First-principles data

HSE06 gives tetragonal ordered Cd0.2Zn0.8Se (space group I-4) a computed smallest valence-to-conduction band separation at the same k-point of 2.24 eV. As measured, Cd0.2Zn0.8Se (alloy, zincblende, F-43m) has a band gap of 2.37 eV (film, 300 K, spectroscopic ellipsometry).

HSE06 predicts that monoclinic Sr2GdRuO6 (space group P21/c) has a computed smallest valence-to-conduction band separation at the same k-point of 2.51 eV.

HSE06 gives rhombohedral NiTiF6 (space group R-3) a computed smallest valence-to-conduction band separation at the same k-point of 5.06 eV.

HSE06 predicts that pyrochlore lanthanum hafnate (space group Fd-3m) has a computed smallest valence-to-conduction band separation at the same k-point of 5.98 eV.

HSE06+D3 gives monoclinic HfSeS (space group P21/m) a computed smallest valence-to-conduction band separation at the same k-point of 1.35 eV, a crystal density of 7.09 g/cm³ and a signed distance to the hull of all other phases (positive above) of 4 meV atom⁻¹.

r2SCAN0 gives cubic calcium metasilicate perovskite (space group Pm-3m) a computed smallest valence-to-conduction band separation at the same k-point of 8.65 eV, a crystal density of 4.31 g/cm³ and a signed distance to the hull of all other phases (positive above) of 189 meV atom⁻¹. As measured, it has a density of 4.2 g/cm³ (cubic perovskite, 298 K).

HSE06 gives tetragonal In2GeTe (space group I-42d) a computed smallest valence-to-conduction band separation at the same k-point of 0.40 eV and a computed E_g (with SOC) of 0.22 eV.

HSE06 predicts that tetragonal Ba2MgGe2O7 (space group P-421m) has a computed smallest valence-to-conduction band separation at the same k-point of 5.66 eV, a crystal density of 4.71 g/cm³ and a signed distance to the hull of all other phases (positive above) of -19 meV atom⁻¹.

HSE06 gives Sr2La2O5 (space group Cmcm) a computed smallest valence-to-conduction band separation at the same k-point of 4.58 eV.

HSE06 predicts that rhombohedral ordered CdTe0.25S0.75 (space group R3m) has a computed smallest valence-to-conduction band separation at the same k-point of 0.66 eV.

r2SCANh gives NaLuO2 (space group R-3m) a computed smallest valence-to-conduction band separation at the same k-point of 5.39 eV, a computed E_g (with SOC) of 5.29 eV, a crystal density of 7.33 g/cm³ and a signed distance to the hull of all other phases (positive above) of -140 meV atom⁻¹.

HSE06+D3 predicts that orthorhombic tellurium tetrafluoride (space group P212121) has a computed smallest valence-to-conduction band separation at the same k-point of 5.74 eV, a crystal density of 4.33 g/cm³ and a signed distance to the hull of all other phases (positive above) of -189 meV atom⁻¹. Measurements on it find a density of 4.21 g/cm³.

HSE06 predicts that tetragonal BaSrZr2O6 (space group I4mm) has a computed smallest valence-to-conduction band separation at the same k-point of 4.80 eV.

HSE06 gives MgRu2O6 (space group P42/mnm) a computed smallest valence-to-conduction band separation at the same k-point of 1.45 eV.

HSE06 gives tetragonal Mg2GeSiN4 (space group I-4) a computed smallest valence-to-conduction band separation at the same k-point of 4.88 eV.

HSE06 predicts that rhombohedral Bi2GeSe4 (space group R3m) has a computed smallest valence-to-conduction band separation at the same k-point of 0.46 eV.